Calculated properties

| Crystal | Space group | Case | Method | Result | experiment |
|---|---|---|---|---|---|
| C12H32N2O9 | No. 5 | - | HSE03 | calculated smallest direct gap 6.529 eV | - |
| TlZnI3 | C2/m | - | HSEsol | calculated smallest direct gap 3.627 eV; 50th-percentile optical transition energy 6.129 eV | - |
| AgMg2H5 | No. 63 | - | PBE0-1/3 | calculated smallest direct gap 3.404 eV | - |
| InPO | C2/m | - | evGW0@r²SCAN | calculated smallest direct gap 2.199 eV | - |
| AlSCl | R3m | +1.6% uniaxial strain along [11-20] | DD-r²SCANH | calculated smallest direct gap 6.306 eV; 50th-percentile optical transition energy 10.64 eV | - |
| ilmenite cadmium metastannate | No. 148 | -1.2% uniaxial strain along [1-100] | GW (G₀W₀@HSE06) | calculated smallest direct gap 3.205 eV | unstrained CdSnO3 (ilmenite, R-3): band gap 3.07 eV |
| α-TeO2 | P41212 | +2% uniaxial strain along [001], other dimensions held | LDA | calculated smallest direct gap 3.005 eV | unstrained TeO2 (alpha-TeO2 (paratellurite), P41212): smallest direct gap 3.79 eV (powder, diffuse reflectance spectroscopy) |
| Zn3Mg2S5 | No. 119 | - | HSE06 | calculated smallest direct gap 3.682 eV | - |